First-principles data

| Compound | Symmetry | Case | Functional | Result | observed |
|---|---|---|---|---|---|
| SiSn | P3m1 | - | optB88-vdW | DOS near E_F (about ±0.4 eV) 0.139 states/eV per atom | - |
| Sn2GePb | C2, #5 | - | PBE | DOS near E_F (about ±0.4 eV) 0.200 states/eV per atom | - |
| ordered Ba0.25Sr0.75 | Fm-3m, #225 | - | r2SCAN+SOC | DOS near E_F (about ±0.4 eV) 1.409 states/eV per atom | - |
| AlBSb2 | R3m | neutral Al-on-B antisite, 28-atom cell | r2SCAN | DOS near E_F (about ±0.4 eV) 0.034 states/eV per atom | - |
| SnGe2Si5C4 | Pm, #6 | - | PBEsol | DOS near E_F (about ±0.4 eV) 0.205 states/eV per atom | - |
| CoNiSi4 | R-3m, #166 | neutral antisite Co on the Si sublattice (10-fold site), 24-atom host supercell | PBEsol | DOS near E_F (about ±0.4 eV) 0.356 states/eV per atom; spin polarisation in the vicinity of the Fermi level -6.38 %; total spin moment per cell 1.638 μ_B; largest on-site spin moment 1.138 μ_B | - |
| TiGeSi | Imm2, #44 | Al on the Ge site, 20% Al-doped | r2SCAN+rVV10 | DOS near E_F (about ±0.4 eV) 0.507 states/eV per atom | - |
| LuOs3B2 | P6/mmm | Al substituting for B, 1 in 12 | PBEsol | DOS near E_F (about ±0.4 eV) 0.617 states/eV per atom | - |
| SbTaS2Se2 | P-6m2 | neutral Sb-on-Se antisite, 24-atom cell | LDA | DOS near E_F (about ±0.4 eV) 0.325 states/eV per atom | - |
| germanium-IV | - | - | LDA | DOS near E_F (about ±0.4 eV) 0.232 states/eV per atom | - |
| α-aluminum | - | - | PBE+D3(BJ) | DOS near E_F (about ±0.4 eV) 0.393 states/eV per atom; G_H 35.08 GPa; Hill Young's modulus E_H 92.57 GPa; elastic stiffness constant C11 124.5 GPa; elastic stiffness constant C12 65.92 GPa; elastic stiffness constant C44 39.56 GPa | shear modulus = 26 GPa (fcc), Young's modulus = 69 GPa (293 K), C11 = 108 GPa (fcc), C12 = 60.41 GPa (single crystal, 300 K), C44 = 28.2 GPa (fcc, 298 K) |
| molybdenum ditelluride | - | two-dimensional structure | PBE | DOS near E_F (about ±0.4 eV) 0.289 states/eV per atom | - |